Simulation summary

At the r2SCAN level, Si7C (No. 215) shows a ν_VRH of 0.206, a Vickers hardness H_V from an empirical formula of 12.50 GPa, a polycrystalline longitudinal sound velocity of 9.447 km/s, an isotropic aggregate V_S of 5.746 km/s and a θ_D from the mean sound velocity of 731.2 K.
According to PET-OMat-S (machine-learned potential), FePdGeSi (No. 4) has an atomic volume of 13 Å³ per atom.
At the PBEsol level, alpha-PbO2-type SnO2 (Pbcn) (+1% biaxial strain in the (010) plane) shows a unit-cell edge length a of 4.795 Å, a unit cell dimension b of 5.703 Å, a c of 5.307 Å, a D_calc of 6.899 g/cc, an average nearest-neighbor distance ⟨d_NN⟩ of 2.049 Å and a shortest O nearest-neighbour distance of 2.049 Å. Measurements on SnO2 (Pbcn) find a = 4.714, b = 5.727, c = 5.214 Å (powder, X-ray diffraction, on the paper's own axes). Measurements on unstrained SnO2 (cassiterite, P42/mnm) find a density of 7 g/cm³ (synthetic).
At the PBE level, cubic potassium antimonide (under 1 GPa) shows an electron effective mass of 0.13 m_e.
According to PBE, strontium calcium titanium oxide (SrCaTi2O6) (No. 121) (-0.5% [110] uniaxial strain) has an energy relative to the unstrained structure of 0.006 meV per atom and an applied uniaxial stress (σ > 0 for tension) of -0.739 GPa.
According to PBEsol, nickel magnesium germanide (Ni4MgGe) (No. 187) (under 10 GPa) has a unit-cell edge length a of 3.974 Å, a c of 4.871 Å, a D_calc of 8.269 g/cc and an average nearest-neighbor distance ⟨d_NN⟩ of 2.333 Å.
At the PBE level, rock salt potassium chloride (No. 225) shows a ⟨ε_∞⟩ of 2.281, a direction-averaged n(0) of 1.510 and a n_e − n_o of 0.000. Experiment gives it an electronic permittivity of 2.221 (at 589 nm, at sodium D line, not extrapolated to infinite wavelength) and a refractive index of 1.49 (at 1064 nm).
According to WC, a free-standing 2D crystal of cadmium iodide (both in-plane lattice constants changed by +2.25%) has an E_vac − E_CBM of 3.8 eV.
At the r2SCAN+SOC level, Hg2ZnTe3 (C2) (-0.5% uniaxial strain along [100]) shows a hole effective mass (harmonic mean over directions) of 0.602 m_e.
According to BLYP, NiWO4 (P2/c) (remark: not the ground state) has a largest on-site spin moment of 1.558 μB. Experimentally, it has an ordered moment of 2.25 μB (single crystal, for Ni, single-crystal neutron diffraction).
According to PET-OMAD-S (machine-learned potential), dinickel germanide (No. 194) (+2% [0001] uniaxial strain) has an atomic volume of 12 Å³ per atom.
At the PBE+D3 level, cesium lead zinc bromide (Cs2PbZnBr6) (No. 87) (remark: doubtful) shows a hole effective mass (harmonic mean over directions) of 0.727 m_e.
At the LDA level, ZnCuO2 (P4mm) (remark: doubtful: it includes the strain energy of another functional's geometry) shows an E_form of -0.9 eV atom⁻¹.
At the PBE level, Pb3Se2Te (C2/m) (C2/m order) shows an atomic volume of 32 Å³ per atom.
According to PBEsol, Co4Pt3Pd (Pmmm) (at 4 GPa) has a distance from cobalt to the furthest atom in its first coordination sphere of 2.646 Å and a change in cell volume of -1.586 %.
At the MACE-MPA-0 (machine-learned potential) level, platinum palladium nickel silicide (PtPdNi2Si4) (No. 6) shows an atomic volume of 14 Å³ per atom.
According to PW91, cobalt (No. 225) has a bulk modulus B_0 of 220 GPa. Experiment gives it a bulk modulus of 187 GPa (fcc).
At the HSEsol level, Ta2NbVO10 (Pm) shows a calculated direct band gap of 3.021 eV.
According to PBE+D3(BJ), Mg2ZrGeO6 (Pmm2) has an atomic volume of 13 Å³ per atom.
According to r2SCAN, calcium chromium oxide (Ca2Cr2O5) (No. 55) (biaxial ε_∥ = +2%, (001) plane) (remark: not the ground state) has a distance from oxygen to the furthest atom in its first coordination sphere of 1.975 Å and a perpendicular strain ε_⊥ along the (001) normal of -1.442 %.
At the SevenNet-l3i5+D3(BJ) (machine-learned potential) level, BST50 (No. 38) (biaxially strained by +2.4% in the (001) plane, cell otherwise fixed) shows a frequency of the lowest Γ-point optical mode (negative values denote imaginary frequencies) of -192.7 cm^-1.
According to GW (G0W0 from PBE), WSTe (No. 160) has a calculated electronic band gap of 0.8 eV.
At the PBE level, NbWMo2 intermetallic (No. 6) (biaxial ε_∥ = +3%, (001) plane) shows a density of electronic states g(E) within roughly 0.2 eV on either side of the Fermi level of 0.449 states/eV per atom, an energy relative to the unstrained structure of 32.40 meV per atom and a ⟨σ_∥⟩ (tension positive) of 10.83 GPa.
According to SevenNet-0 (machine-learned potential), TaNBr (No. 65) has an atomic volume of 17 Å³ per atom.
According to PET-MAD-S 1.6 (machine-learned potential), indium gallium arsenide (In2GaAs3) (No. 44) has an E_form of -0.4 eV atom⁻¹.
At the PBEsol level, PdCo2Ni (P21/m) shows a net magnetic moment μ of 1.1 μB per atom.
According to PBE, SrAg4PSb (R3m) (-3% biaxial strain in the (0001) plane) has a density of electronic states g(E) within roughly 0.2 eV on either side of the Fermi level of 0.194 states/eV per atom.
At the PBEsol level, sodium lithium copper selenide (NaLiCu2Se2) (No. 99) (+3% [001] uniaxial strain) shows an energy relative to the unstrained structure of 0.958 meV per atom and an applied uniaxial stress (σ > 0 for tension) of 0.652 GPa.
At the PBE level, copper iron phosphide (CuFeP) (No. 189) (under 6 GPa) shows a change in cell volume of -3.732 %.
According to PBEsol, Li3Ag3Sn2 intermetallic (No. 25) has a unit-cell edge length a of 4.696 Å, a unit cell dimension b of 5.967 Å, a c of 4.956 Å, a D_calc of 6.958 g/cc, an average nearest-neighbor distance ⟨d_NN⟩ of 2.840 Å and a shortest Li nearest-neighbour distance of 2.810 Å.
At the PBE level, Ta3AlC2 MAX phase (biaxial ε_∥ = -2.4%, (10-10) plane) shows a c of 18.80 Å, a D_calc of 12.72 g/cc, an average nearest-neighbor distance ⟨d_NN⟩ of 2.277 Å, a shortest Al nearest-neighbour distance of 2.796 Å, a distance from aluminum to the furthest atom in its first coordination sphere of 3.118 Å and a perpendicular strain ε_⊥ along the (10-10) normal of 1.517 %. In experiments on unstrained Ta3AlC2 (MAX phase, P63/mmc), a = 3.09, c = 19.15 Å. In experiments on unstrained Ta3AlC2 (P63/mmc), the density is 12.2 g/cm³ (theoretical density from lattice parameters).
At the r2SCAN level, Ge8S3Se2Te3 (C2/m) (at 4.5 GPa) shows a unit-cell edge length a of 25.84 Å, a unit cell dimension b of 3.932 Å, a c of 6.741 Å, a D_calc of 5.933 g/cc, an average nearest-neighbor distance ⟨d_NN⟩ of 2.713 Å and a shortest Te nearest-neighbour distance of 2.851 Å.